First-principles data

compound, symmetry, measured, functional, atomic volume [Å³ per atom]
Rh3In2Ge5, I4/mmm, -, r2SCAN meta-GGA, 18
Y2Se3, Fddd, -, r²SCAN+rVV10, 29
KPtSb, P63/mmc, -, r²SCAN+rVV10, 29
sodium molybdate, Pnma, "Na2MoO4 (Fd-3m): volume = 13.50 Å³/atom (298 K, diffraction)", GGA-PBEsol, 15
PrPt6B2, P6/mmm, -, r2SCAN meta-GGA, 17
ThTi2O6, C2/m, volume = 12.86 Å³/atom (diffraction), r²SCAN+rVV10, 13
GdPt, Pnma, volume = 22.25 Å³/atom (diffraction), r2SCAN meta-GGA, 23
YCCl, C2/m, -, r²SCAN+rVV10, 20
BaNi12Be6, R-3m, -, r2SCAN meta-GGA, 11
scandium fluoride, Pm-3m, "volume = 16.15 Å³/atom (300 K, diffraction)", r²SCAN+rVV10, 16
Ba2LaTaO6, P21/c, -, r2SCAN meta-GGA, 16
LuAgGe, P-62m, -, r2SCAN meta-GGA, 20